First-principles data

HfSnPt2S8 (C2/m) was studied in DFT-HSE06, where its calculated energy gap equals 1.50 eV. Within vdW-DF, LaAgAu (P-6m2) is found to have a formation energy from the elements of -0.60 eV atom⁻¹. AlBN2 (P3m1) was studied in PBE+D3(BJ), where its lattice parameter along the a axis equals 2.736 Å, its lattice parameter c equals 22.07 Å, its theoretical density equals 3.055 g cm⁻³ and its average distance from each atom to its closest neighbor equals 1.659 Å. Within GFN1-xTB (tight binding), 2H-WSSe (+3% shear deformation between [1-100] and [11-20]) is found to have a calculated Eg^dir of 2.075 eV. When WSSe (alloy, P63/mmc) is measured, the optical gap is 1.77 eV (1 layer, micro-photoluminescence peak). Within DFT-PBEsol, hexagonal Sb4 Sn3 (P6_3/m) is found to have an isotropic shear modulus μ (Hill approximation) of 4.30 GPa, a Young's modulus (Voigt–Reuss–Hill average) of 12.54 GPa, a C11 of 48.41 GPa, a C12 of 46.56 GPa, a C13 of 52.75 GPa and a C33 of 73.46 GPa. A free-standing 2D crystal of WTe2 (tungsten telluride) (biaxial in-plane strain ε = -1.5%) was studied in DFT-PBEsol, where its electronic density of states near the Fermi level (within about 0.2 eV) equals 0.186 states/eV per atom, its strain energy equals 7.755 meV atom⁻¹ and its average in-plane stress σ2D (+ tensile, − compressive) equals -2.247 N/m. AlB2-type zirconium diboride was studied in SCAN, where its electronic density of states near the Fermi level (within about 0.2 eV) equals 0.095 states/eV per atom. Within DFT-PBE, TaNbW2Mo2 (Amm2) (+2% uniaxial strain along [010], other dimensions held) is found to have an electronic density of states near the Fermi level (within about 0.2 eV) of 0.501 states/eV per atom. Within MACE-MPA-0 (machine-learned potential), TiScO3 (R3c) is found to have an isotropic shear modulus μ (Hill approximation) of 63.91 GPa, a Young's modulus (Voigt–Reuss–Hill average) of 171.9 GPa, a C11 of 273.8 GPa, a C12 of 148.1 GPa, a C13 of 146.0 GPa and a C33 of 237.0 GPa. monoclinic Fe1 Pd3 (C2/m) was studied in MACE-MPA-0 (machine-learned potential), where its isotropic shear modulus μ (Hill approximation) equals 61.06 GPa, its Young's modulus (Voigt–Reuss–Hill average) equals 163.0 GPa, its ν (Hill average) equals 0.335, its longitudinal sound velocity vl (polycrystalline) equals 4.838 km/s, its polycrystalline transverse sound velocity equals 2.413 km/s and its elastic Debye temperature θD equals 327.9 K. Within WC, CdI2-type hafnium diselenide (biaxial ε∥ = -0.75%, (0001) plane) (remark: doubtful: the gap is so narrow that the bands may be crossed or inverted) is found to have a calculated energy gap of 0.09 eV. Experimentally, unstrained HfSe2 (P-3m1) has a band gap of 1.1 eV. Within PBE+U, monoclinic Lu2 Mn1 Ni1 O6 (P2_1/c) is found to have a cell volume per atom of 10.7 Å3/atom. Within DFT-HSE06, monoclinic ordered PbSe0.8Te0.2 (C2/m) (under 0.5 GPa pressure) is found to have a calculated energy gap of 0.90 eV. rhombohedral Fe1 La1 O6 Sb2 (R3) (under 5 GPa pressure) was studied in DFT-PBEsol, where its lattice parameter along the a axis equals 5.868 Å, its lattice parameter c equals 13.43 Å, its theoretical density equals 6.647 g cm⁻³, its average distance from each atom to its closest neighbor equals 2.060 Å, its minimum first-shell coordination distance d_min of O equals 2.001 Å and its largest O–ligand distance in the first coordination shell equals 2.272 Å. orthorhombic Hf2 N5 Ta1 Ti2 (Imm2) was studied in MACE-MPA-0 (machine-learned potential), where its cell volume per atom equals 10.7 Å3/atom. A free-standing 2D crystal of AlOCl (aluminium oxychloride) was studied in AM05, where its valence band maximum below the vacuum level equals 7.52 eV. Within PET-OMat-S (machine-learned potential), tetragonal Ge1 S4 Y2 (I-4m2) is found to have a formation energy from the elements of -1.49 eV atom⁻¹. Within PET-OMat-S (machine-learned potential), rhombohedral Cr3 Li2 O8 S1 (R-3m) is found to have a cell volume per atom of 10.4 Å3/atom. orthorhombic Al1 Zn1 (Pmma) was studied in BLYP (remark: doubtful: it relaxed to a cell whose proportions differ from the given one's by over 8%), where its electronic density of states near the Fermi level (within about 0.2 eV) equals 0.358 states/eV per atom and its average electron speed at the Fermi level equals 11.78 10⁵ m/s. Within DFT-PBEsol, monoclinic BaSrTi2O6 (BST50) (Cm) (under biaxial strain of +2% in the (001) plane, other dimensions fixed) is found to have a calculated Eg^dir of 2.526 eV. Experiment gives BaSrTi2O6 (alloy, Pm-3m) a smallest direct gap of 3.96 eV (film, optical transmittance). Within DFT-PBEsol, monoclinic In1 N3 Sc1 Y1 (C2/m) (under 12 GPa pressure) is found to have an electron band mass of 0.39 m_e. Within MACE-MPA-0 (machine-learned potential), trigonal ordered Mg0.25Zn0.75O (P3m1) (biaxial ε∥ = -3.6%, (11-20) plane) is found to have a strain energy of 16.14 meV atom⁻¹ and an average in-plane stress (σxx + σyy)/2 (tensile > 0) of -5.424 GPa. rhombohedral ordered SnTe0.75Se0.25 (R3m) was studied in DFT-PBEsol, where its bulk modulus B equals 39 GPa. C36 TaCo2 was studied in EAM (force field), where its cell volume per atom equals 13.0 Å3/atom. As measured, TaCo2 (Fd-3m) has a volume of 12.59 Å³/atom (diffraction). rhombohedral B1 Br1 N2 Sr2 (R-3m) (biaxial ε∥ = -3%, (0001) plane) was studied in DFT-PBEsol, where its strain energy equals 12.10 meV atom⁻¹ and its average in-plane stress (σxx + σyy)/2 (tensile > 0) equals -3.045 GPa. InBNSb (P3m1) was studied in SevenNet-0 (machine-learned potential) (remark: doubtful: it relaxed to a cell whose proportions differ from the given one's by over 8%; without LO-TO splitting), where its highest phonon wavenumber at q = 0 (without LO–TO splitting) equals 1034 cm⁻¹. La2O3 (P-3m1) (on the lattice of Y2O3) was studied in DFT-PBEsol, where its average distance from each atom to its closest neighbor equals 2.275 Å and its La-site bond length averaged over the 7 nearest neighbours equals 2.358 Å. tetragonal Fe6 Mn1 Pd1 Pt2 (P4mm) (-0.5% [001] uniaxial strain) was studied in SevenNet-l3i5 (machine-learned potential) (remark: doubtful: it relaxed to a cell whose proportions differ from the given one's by over 8%), where its cell volume per atom equals 12.8 Å3/atom. Within r²SCAN+rVV10, trigonal S1 Se1 Sn2 Te2 (P3m1) is found to have a theoretical density of 5.924 g cm⁻³, an average distance from each atom to its closest neighbor of 2.822 Å, a lattice parameter along the a axis of 3.924 Å, a lattice parameter c of 12.69 Å and a Sn-site bond length averaged over the 6 nearest neighbours of 2.990 Å. Within DFT-PBEsol, trigonal C1 Pb1 Si1 Sn1 (P3m1) (remark: doubtful: it includes the strain energy of another functional's geometry) is found to have a formation energy from the elements of 0.47 eV atom⁻¹. Within PBEsol+D3(BJ), tetragonal K1 La1 O6 Zr2 (I-42m) (under 4.5 GPa pressure) is found to have a cell volume per atom of 13.1 Å3/atom. Within DFT-PBEsol, tetragonal Al4 Ba1 (I4/mmm) (under 2 GPa pressure) is found to have an electronic density of states near the Fermi level (within about 0.2 eV) of 0.262 states/eV per atom.